Calculations on KReO4 (space group I41/a) (temperature: 300) with Boltzmann equation in r2SCAN yield a κ$_l$,avg at room temperature (r²SCAN) of 0.96 W m⁻¹ K⁻¹. Calculations on IrPS (space group Pmn2$_1$, no. 31) (temperature: 300) with Boltzmann equation in r2SCAN yield a κ$_l$,avg at room temperature (r²SCAN) of 52.9 W m⁻¹ K⁻¹. With Boltzmann equation in r2SCAN, we obtain for Cu$_2$GaAlS$_4$ (space group I$\bar{4}$, no. 82) (temperature: 300) a κ$_l$,avg at room temperature (r²SCAN) of 8.3 W m⁻¹ K⁻¹, a r2SCAN BTE phonon thermal conductivity κ$_{ph}$ in the direction of poorest heat conduction at room temperature of 8.09 W m⁻¹ K⁻¹, a ratio of largest to smallest principal lattice thermal conductivity at room temperature from the phonon Boltzmann equation at the r²SCAN level of 1.03, a mean relative phonon linewidth at room temperature (BTE, r2SCAN) of 2.7 % and a ratio of coherence conductivity κ$_c$ to total lattice thermal conductivity κ$_L$ at room temperature (BTE with the r2SCAN functional) of 1 %. Calculations on KGaO$_2$ (space group Pna2$_1$, no. 33) (temperature: 300) with Boltzmann equation in r2SCAN yield a κ$_l$,avg at room temperature (r²SCAN) of 1.87 W m⁻¹ K⁻¹, a r2SCAN BTE phonon thermal conductivity κ$_{ph}$ in the direction of poorest heat conduction at room temperature of 1.48 W m⁻¹ K⁻¹, a ratio of largest to smallest principal lattice thermal conductivity at room temperature from the phonon Boltzmann equation at the r²SCAN level of 1.61, a mean relative phonon linewidth at room temperature (BTE, r2SCAN) of 5.6 % and a ratio of coherence conductivity κ$_c$ to total lattice thermal conductivity κ$_L$ at room temperature (BTE with the r2SCAN functional) of 30 %. With Boltzmann equation in r2SCAN, we obtain for CaH$_2$ (space group Fm$\bar{3}$m, no. 225) (temperature: 300) a κ$_l$,avg at room temperature (r²SCAN) of 22.2 W m⁻¹ K⁻¹, a r2SCAN BTE phonon thermal conductivity κ$_{ph}$ in the direction of poorest heat conduction at room temperature of 22.16 W m⁻¹ K⁻¹, a ratio of largest to smallest principal lattice thermal conductivity at room temperature from the phonon Boltzmann equation at the r²SCAN level of 1.00, a mean relative phonon linewidth at room temperature (BTE, r2SCAN) of 2.7 % and a ratio of coherence conductivity κ$_c$ to total lattice thermal conductivity κ$_L$ at room temperature (BTE with the r2SCAN functional) of 1 %. With Boltzmann equation in r2SCAN, we obtain for NaCaAs (space group F$\bar{4}$3m, no. 216) (temperature: 300) a κ$_l$,avg at room temperature (r²SCAN) of 7.4 W m⁻¹ K⁻¹, a r2SCAN BTE phonon thermal conductivity κ$_{ph}$ in the direction of poorest heat conduction at room temperature of 7.45 W m⁻¹ K⁻¹, a ratio of largest to smallest principal lattice thermal conductivity at room temperature from the phonon Boltzmann equation at the r²SCAN level of 1.00, a mean relative phonon linewidth at room temperature (BTE, r2SCAN) of 1.2 % and a ratio of coherence conductivity κ$_c$ to total lattice thermal conductivity κ$_L$ at room temperature (BTE with the r2SCAN functional) of 2 %. With Boltzmann equation in r2SCAN, we obtain for FePS (space group P2$_1$/c, no. 14) (temperature: 300) a κ$_l$,avg at room temperature (r²SCAN) of 32.3 W m⁻¹ K⁻¹, a r2SCAN BTE phonon thermal conductivity κ$_{ph}$ in the direction of poorest heat conduction at room temperature of 29.46 W m⁻¹ K⁻¹, a ratio of largest to smallest principal lattice thermal conductivity at room temperature from the phonon Boltzmann equation at the r²SCAN level of 1.24, a mean relative phonon linewidth at room temperature (BTE, r2SCAN) of 0.2 % and a ratio of coherence conductivity κ$_c$ to total lattice thermal conductivity κ$_L$ at room temperature (BTE with the r2SCAN functional) of 1 %. With Boltzmann equation in r2SCAN, we obtain for FrUTaO6 (space group Pnma) (temperature: 300) a κ$_l$,avg at room temperature (r²SCAN) of 1.61 W m⁻¹ K⁻¹, a r2SCAN BTE phonon thermal conductivity κ$_{ph}$ in the direction of poorest heat conduction at room temperature of 1.55 W m⁻¹ K⁻¹, a ratio of largest to smallest principal lattice thermal conductivity at room temperature from the phonon Boltzmann equation at the r²SCAN level of 1.07, a mode-averaged phonon linewidth normalized by frequency at room temperature with the r2SCAN meta-GGA of 3.4 % and a ratio of coherence conductivity κ$_c$ to total lattice thermal conductivity κ$_L$ at room temperature (BTE with the r2SCAN functional) of 30 %. With Boltzmann equation in r2SCAN, we obtain for PbBiO$_2$Cl (space group Cmcm, no. 63) (temperature: 300) a κ$_l$,avg at room temperature (r²SCAN) of 2.67 W m⁻¹ K⁻¹, a r2SCAN BTE phonon thermal conductivity κ$_{ph}$ in the direction of poorest heat conduction at room temperature of 0.83 W m⁻¹ K⁻¹, a ratio of largest to smallest principal lattice thermal conductivity at room temperature from the phonon Boltzmann equation at the r²SCAN level of 4.46, a mean relative phonon linewidth at room temperature (BTE, r2SCAN) of 3.8 % and a ratio of coherence conductivity κ$_c$ to total lattice thermal conductivity κ$_L$ at room temperature (BTE with the r2SCAN functional) of 7 %. Calculations on LaSb$_5$O$_{12}$ (space group R$\bar{3}$m, no. 166) with Boltzmann equation in r2SCAN yield a κ$_l$,avg at room temperature (r²SCAN) of 5.3 W m⁻¹ K⁻¹. With Boltzmann equation in r2SCAN, we obtain for Lu$_3$AlO$_6$ (space group R$\bar{3}$, no. 148) a κ$_l$,avg at room temperature (r²SCAN) of 11.5 W m⁻¹ K⁻¹. Calculations on CaTh(PO4)2 (space group Pc) (temperature: 300) with Boltzmann equation in r2SCAN yield a κ$_l$,avg at room temperature (r²SCAN) of 2.44 W m⁻¹ K⁻¹, a r2SCAN BTE phonon thermal conductivity κ$_{ph}$ in the direction of poorest heat conduction at room temperature of 1.96 W m⁻¹ K⁻¹, a ratio of largest to smallest principal lattice thermal conductivity at room temperature from the phonon Boltzmann equation at the r²SCAN level of 1.60, a mode-averaged phonon linewidth normalized by frequency at room temperature with the r2SCAN meta-GGA of 2.1 % and a ratio of coherence conductivity κ$_c$ to total lattice thermal conductivity κ$_L$ at room temperature (BTE with the r2SCAN functional) of 15 %. Calculations on matlockite-type SrClF (space group P4/nmm, no. 129) with Boltzmann equation in r2SCAN yield a κ$_l$,avg at room temperature (r²SCAN) of 3.26 W m⁻¹ K⁻¹. Calculations on CsTaWO$_6$ (space group Ima2, no. 46) (temperature: 300) with Boltzmann equation in r2SCAN yield a κ$_l$,avg at room temperature (r²SCAN) of 3.17 W m⁻¹ K⁻¹, a r2SCAN BTE phonon thermal conductivity κ$_{ph}$ in the direction of poorest heat conduction at room temperature of 2.85 W m⁻¹ K⁻¹, a ratio of largest to smallest principal lattice thermal conductivity at room temperature from the phonon Boltzmann equation at the r²SCAN level of 1.18, a mean relative phonon linewidth at room temperature (BTE, r2SCAN) of 3.0 % and a ratio of coherence conductivity κ$_c$ to total lattice thermal conductivity κ$_L$ at room temperature (BTE with the r2SCAN functional) of 17 %. Calculations on CsTa(PO₄)₂ (space group R3̄, no. 148) (temperature: 300) with Boltzmann equation in r2SCAN yield a κ$_l$,avg at room temperature (r²SCAN) of 1.49 W m⁻¹ K⁻¹, a r2SCAN BTE phonon thermal conductivity κ$_{ph}$ in the direction of poorest heat conduction at room temperature of 0.70 W m⁻¹ K⁻¹, a ratio of largest to smallest principal lattice thermal conductivity at room temperature from the phonon Boltzmann equation at the r²SCAN level of 2.69, a mean relative phonon linewidth at room temperature (BTE, r2SCAN) of 3.5 % and a ratio of coherence conductivity κ$_c$ to total lattice thermal conductivity κ$_L$ at room temperature (BTE with the r2SCAN functional) of 13 %. Measurements on BAs (F-43m) find a thermal conductivity of 1300 W/(m K) (zincblende, single crystal, 298 K, nearly defect-free). With Boltzmann equation in r2SCAN, we obtain for c-BAs (temperature: 300) a κ$_l$,avg at room temperature (r²SCAN) of 1409.0 W m⁻¹ K⁻¹, a r2SCAN BTE phonon thermal conductivity κ$_{ph}$ in the direction of poorest heat conduction at room temperature of 1409.03 W m⁻¹ K⁻¹, a ratio of largest to smallest principal lattice thermal conductivity at room temperature from the phonon Boltzmann equation at the r²SCAN level of 1.00, a mean relative phonon linewidth at room temperature (BTE, r2SCAN) of 0.0 % and a ratio of coherence conductivity κ$_c$ to total lattice thermal conductivity κ$_L$ at room temperature (BTE with the r2SCAN functional) of 0.0 %. Calculations on spinel MgRh$_2$O$_4$ (space group Fd$\bar{3}$m, no. 227) (temperature: 300) with Boltzmann equation in r2SCAN yield a κ$_l$,avg at room temperature (r²SCAN) of 55.2 W m⁻¹ K⁻¹, a r2SCAN BTE phonon thermal conductivity κ$_{ph}$ in the direction of poorest heat conduction at room temperature of 55.21 W m⁻¹ K⁻¹, a ratio of largest to smallest principal lattice thermal conductivity at room temperature from the phonon Boltzmann equation at the r²SCAN level of 1.00, a mean relative phonon linewidth at room temperature (BTE, r2SCAN) of 0.5 % and a ratio of coherence conductivity κ$_c$ to total lattice thermal conductivity κ$_L$ at room temperature (BTE with the r2SCAN functional) of 1 %. Calculations on Th$_3$P$_2$N$_2$ (space group R$\bar{3}$m, no. 166) with Boltzmann equation in r2SCAN yield a κ$_l$,avg at room temperature (r²SCAN) of 12.3 W m⁻¹ K⁻¹. With Boltzmann equation in r2SCAN, we obtain for Na2Ca(CO3)2 (space group R-3) (temperature: 300) a κ$_l$,avg at room temperature (r²SCAN) of 1.77 W m⁻¹ K⁻¹. Calculations on RaTe$_2$O$_5$ (space group P2$_1$2$_1$2$_1$, no. 19) (temperature: 300) with Boltzmann equation in r2SCAN yield a κ$_l$,avg at room temperature (r²SCAN) of 0.77 W m⁻¹ K⁻¹, a r2SCAN BTE phonon thermal conductivity κ$_{ph}$ in the direction of poorest heat conduction at room temperature of 0.53 W m⁻¹ K⁻¹, a ratio of largest to smallest principal lattice thermal conductivity at room temperature from the phonon Boltzmann equation at the r²SCAN level of 1.70, a mean relative phonon linewidth at room temperature (BTE, r2SCAN) of 5.0 % and a ratio of coherence conductivity κ$_c$ to total lattice thermal conductivity κ$_L$ at room temperature (BTE with the r2SCAN functional) of 36 %. Calculations on NaTaO2 (space group R3m) (temperature: 300) with Boltzmann equation in r2SCAN yield a κ$_l$,avg at room temperature (r²SCAN) of 40.0 W m⁻¹ K⁻¹. Calculations on La$_3$O$_2$NSe (space group R3m, no. 160) (temperature: 300) with Boltzmann equation in r2SCAN yield a κ$_l$,avg at room temperature (r²SCAN) of 5.7 W m⁻¹ K⁻¹. Calculations on Ce2N2S (space group P-3m1) (temperature: 300) with Boltzmann equation in r2SCAN yield a κ$_l$,avg at room temperature (r²SCAN) of 14.5 W m⁻¹ K⁻¹. Experiment gives AlTaO4 (C2/m) a thermal conductivity of 3.9 W/(m K) (polycrystal, 94.5% dense, 298 K, laser flash with DSC heat capacity). Calculations on AlTaO4 (space group P2/c) (temperature: 300) with Boltzmann equation in r2SCAN yield a κ$_l$,avg at room temperature (r²SCAN) of 11.5 W m⁻¹ K⁻¹. Calculations on LaAgO2 (space group R-3m) (temperature: 300) with Boltzmann equation in r2SCAN yield a κ$_l$,avg at room temperature (r²SCAN) of 8.4 W m⁻¹ K⁻¹. With Boltzmann equation in r2SCAN, we obtain for 2H-CuScO$_2$ (space group P6$_3$/mmc, no. 194) (temperature: 300) a κ$_l$,avg at room temperature (r²SCAN) of 23.9 W m⁻¹ K⁻¹. As measured, MgTiO3 (R-3) has a thermal conductivity of 7.53 W/(m K) (commercial dielectric ceramic grade). With Boltzmann equation in r2SCAN, we obtain for LiNbO3-type MgTiO$_3$ (space group R3c, no. 161) (temperature: 300) a κ$_l$,avg at room temperature (r²SCAN) of 12.6 W m⁻¹ K⁻¹. Calculations on kesterite Cu2ZnGeS4 (space group I-4) (temperature: 300) with Boltzmann equation in r2SCAN yield a κ$_l$,avg at room temperature (r²SCAN) of 8.6 W m⁻¹ K⁻¹, a r2SCAN BTE phonon thermal conductivity κ$_{ph}$ in the direction of poorest heat conduction at room temperature of 8.51 W m⁻¹ K⁻¹, a ratio of largest to smallest principal lattice thermal conductivity at room temperature from the phonon Boltzmann equation at the r²SCAN level of 1.01, a mean relative phonon linewidth at room temperature (BTE, r2SCAN) of 2.9 % and a ratio of coherence conductivity κ$_c$ to total lattice thermal conductivity κ$_L$ at room temperature (BTE with the r2SCAN functional) of 2 %. Calculations on Y2BeO4 (space group Pnma) (temperature: 300) with Boltzmann equation in r2SCAN yield a κ$_l$,avg at room temperature (r²SCAN) of 3.6 W m⁻¹ K⁻¹, a r2SCAN BTE phonon thermal conductivity κ$_{ph}$ in the direction of poorest heat conduction at room temperature of 2.92 W m⁻¹ K⁻¹, a ratio of largest to smallest principal lattice thermal conductivity at room temperature from the phonon Boltzmann equation at the r²SCAN level of 1.62, a mean relative phonon linewidth at room temperature (BTE, r2SCAN) of 4.9 % and a ratio of coherence conductivity κ$_c$ to total lattice thermal conductivity κ$_L$ at room temperature (BTE with the r2SCAN functional) of 15 %. With Boltzmann equation in r2SCAN, we obtain for SrBeF$_4$ (space group Pna2$_1$, no. 33) (temperature: 300) a κ$_l$,avg at room temperature (r²SCAN) of 1.14 W m⁻¹ K⁻¹, a r2SCAN BTE phonon thermal conductivity κ$_{ph}$ in the direction of poorest heat conduction at room temperature of 1.08 W m⁻¹ K⁻¹, a ratio of largest to smallest principal lattice thermal conductivity at room temperature from the phonon Boltzmann equation at the r²SCAN level of 1.12, a mean relative phonon linewidth at room temperature (BTE, r2SCAN) of 5.9 % and a ratio of coherence conductivity κ$_c$ to total lattice thermal conductivity κ$_L$ at room temperature (BTE with the r2SCAN functional) of 43 %. Calculations on Ag2CuAsS4 (space group Pmn21) (temperature: 300) with Boltzmann equation in r2SCAN yield a κ$_l$,avg at room temperature (r²SCAN) of 0.64 W m⁻¹ K⁻¹. Calculations on LuPaO$_4$ (space group I4$_1$/amd, no. 141) (temperature: 300) with Boltzmann equation in r2SCAN yield a κ$_l$,avg at room temperature (r²SCAN) of 9.3 W m⁻¹ K⁻¹.